First-principles data

Calculations on (H3O)2LiTiF6 in C2/m, No. 12 with r2SCAN+U+rVV10 shifted to the HSE06 gap yield an optical absorption edge at 1 μm⁻¹ (direct transitions only) of 7.94 eV, a calculated onset–gap separation (E_onset − E_gap) of 4.39 eV, an optical absorption edge at 10 μm⁻¹ (direct transitions only) of 8.18 eV, a direct absorption coefficient at 589 nm of 0.00 per μm and an ideal solar cell efficiency for a 0.5 μm thick absorber with direct absorption only of 0.0 %.

With r²SCAN, we obtain for RbCu2VS4 in Ama2, No. 40 a C11 of 43.1 GPa, a C12 of 12.3 GPa, a C13 of 11.9 GPa, a C22 of 33.5 GPa, a C23 of 15.1 GPa and a C33 of 90.2 GPa.

With r²SCAN, we obtain for Ba2Pt8P in Amm2, No. 38 a DOS at the Fermi level of 0.38 per eV per atom.

Calculations on MnTi2NbO8 in Cmmm, No. 65 with r2SCAN+U yield a largest magnetic moment from the spin density integrated over an atomic sphere of 3.35 μB.

Experiment gives CsNiCl3 (P63/mmc) an optical gap of 3.51 eV (powder, diffuse reflectance). With HSE06, we obtain for CsNiCl3 in P6_3/mmc, No. 194 a calculated band gap of 4.5 eV.

With r²SCAN, we obtain for ScTi2Al4 in I4/mmm (remark: metallic, and in good metals electrons carry most of the heat) a Wiedemann–Franz electronic thermal conductivity at 300 K of 25 W m⁻¹ K⁻¹, a bulk-to-shear modulus ratio of 1.46, a speed of sound (longitudinal) of 7.70 km/s, a shear sound velocity of 4.61 km/s, an average elastic wave velocity v_m of 5.10 km/s, a θ_D of 585 K and a minimum lattice thermal conductivity of 1.4 W m⁻¹ K⁻¹.

With r²SCAN, we obtain for Ba3LaSb2O9 in P-3m1 (remark: metallic, and in good metals electrons carry most of the heat) a bulk-to-shear modulus ratio of 1.95, a speed of sound (longitudinal) of 5.60 km/s, a shear sound velocity of 3.09 km/s, an average elastic wave velocity v_m of 3.44 km/s, a θ_D of 407 K and a minimum lattice thermal conductivity of 1.0 W m⁻¹ K⁻¹.

Calculations on AlCmO3 in R-3c, No. 167 with r²SCAN yield a heat of formation of -3.5 eV atom⁻¹.

Calculations on Ba6PdPtAg2 in P2_1/c, No. 14 with r²SCAN yield an average partial charge on barium by Bader partitioning of 1.05 e, an average partial charge on palladium by Bader partitioning of -1.61 e, an average partial charge on platinum by Bader partitioning of -1.78 e and an average partial charge on silver by Bader partitioning of -1.45 e.

Calculations on Cr4Mn5 in I4/mmm, No. 139 with r²SCAN yield a nearest-neighbour spacing d(Cr–Cr) of 2.63 Å and a nearest-neighbour spacing d(Mn–Mn) of 2.63 Å.

With r2SCAN+rVV10, we obtain for TiBi4 in Ibam, No. 72 an unscreened Drude ħω_p of 3.60 eV, a lowest of the three principal unscreened plasma energies of 3.15 eV, a lowest volume plasmon energy E_p of 15.77 eV, a plasmonic quality factor −ε_1/ε_2 at 633 nm of 0.10, a total solar absorptance of an opaque surface of 37 % and a visible light transmission (VLT) through a 10 nm film of 16 %.

Calculations on Nb3BP in Cmcm, No. 63 with r²SCAN yield a real permittivity ε′ at 633 nm of 3.6 and an imaginary relative permittivity (2nk) at 633 nm of 22.

With r2SCAN+rVV10, we obtain for K3BiS3 in P2_13, No. 198 an average electron effective mass of 2.90 m₀.

Calculations on Ti3AuCN in P-3m1, No. 164 with r²SCAN yield a D(E_F) with spin-orbit interaction of 0.28 per eV per atom.

With r²SCAN, we obtain for BaMgPdAl in R3m, No. 160 a L* value of 82, a CIELAB a* of -5, a CIE 1976 b* coordinate of 31 and a CIELAB chroma of 31.

With r²SCAN, we obtain for La2PdPt2 in Immm a bare plasma frequency ω_pl of 4.17 eV, a Fermi velocity v_F (rms) of 5.31 ×10⁵ m/s, an electrical resistivity times electron MFP of 16.0 ×10⁻¹⁶ Ω m², a minimum plasma energy ħω_p of 3.59 eV, a maximum Drude plasma frequency of 4.58 eV and a ρλ along the most favorable axis of 13.5 ×10⁻¹⁶ Ω m².

Calculations on Sr3In9Al2 in Immm, No. 71 with r²SCAN yield a heat of formation of -0.4 eV atom⁻¹.

With r²SCAN, we obtain for Ca2MgAu4Al3 in P-4m2, No. 115 a real permittivity ε′ at 633 nm of -15 and an imaginary relative permittivity (2nk) at 633 nm of 13.

Calculations on Hg in P6/mmm, No. 191 with r²SCAN yield an ε_2^inter(0.5 eV) of 0.47, an ε_2^inter(0.75 eV) of 0.40, an ε_2^inter(1 eV) of 10, an ε_2^inter(1.25 eV) of 28, an ε_2^inter(1.5 eV) of 23 and an ε_2^inter(2 eV) of 26.

With r²SCAN, we obtain for CN in Pnnm an average partial charge on carbon by Bader partitioning of 1.16 e and an average partial charge on nitrogen by Bader partitioning of -1.16 e.

With r2SCAN+rVV10, we obtain for Zr2BCl2 in R-3m, No. 166 a bare plasma frequency ω_pl of 3.83 eV, a Fermi velocity v_F (rms) of 6.87 ×10⁵ m/s, an electrical resistivity times electron MFP of 23.1 ×10⁻¹⁶ Ω m², a minimum plasma energy ħω_p of 0.40 eV, a maximum Drude plasma frequency of 4.68 eV and a ρλ along the most favorable axis of 15.5 ×10⁻¹⁶ Ω m².

With r²SCAN, we obtain for BaPd4F12 in Im-3m a largest magnetic moment from the spin density integrated over an atomic sphere of 0.79 μB, an average spin splitting within 1 eV below the valence band maximum of 0.019 eV, an average spin splitting within 1 eV above the conduction band minimum of 0.021 eV, a largest transport spin polarization of 14 % and a total energy of the lowest non-AM ordering minus that of the lowest AM ordering of 16 meV per magnetic atom.

With r²SCAN, we obtain for Sc5As4S in I4/m, No. 87 a magnitude of the S quadrupole coupling constant of 0.254 MHz and a position of the highest-frequency peak in the sulfur NQR spectrum of 0.127 MHz.

With r²SCAN, we obtain for La2Pt4Ga3 in Cmce, No. 64 a cell volume per atom of 19 Å^3/atom.